Simulation summary

- delafossite copper gallium oxide: revPBE+D3 lattice parameter a 2.976 Å, lattice constant c 17.319 Å; vs measured: a = 2.97, c = 17.17 Å (3-layer polytype, powder)
- ErPO4 (I41/amd): rev-vdW-DF2 lattice parameter a 6.851 Å, lattice constant c 6.004 Å; vs measured: a = 6.863, c = 6.007 Å (zircon)
- intermetallic ZrPt (Cmcm, No. 63): SCAN lattice parameter a 3.455 Å, b-axis lattice constant 10.316 Å, lattice constant c 4.241 Å
- LuAu2 (I4/mmm): PBE+D3 lattice parameter a 3.627 Å, lattice constant c 8.897 Å; vs measured: a = 3.623, c = 8.875 Å (MoSi2 type)
- B2 ScRu: PBEsol lattice parameter a 3.167 Å; vs measured: a = 3.203 Å (CsCl type)
- KInSe2 (C2/c): optB86b-vdW lattice parameter a 11.477 Å, b-axis lattice constant 11.479 Å, lattice constant c 15.684 Å, β 100.52 degrees
- alpha-iron tetraphosphide: B3LYP lattice parameter a 4.698 Å, b-axis lattice constant 13.841 Å, lattice constant c 7.113 Å, β 101.56 degrees
- CaFeSi2O6 hedenbergite: RPBE lattice parameter a 10.128 Å, b-axis lattice constant 9.199 Å, lattice constant c 5.353 Å, β 105.32 degrees; vs measured: a = 9.851, b = 9.021, c = 5.252 Å (powder XRD, on the paper's own axes)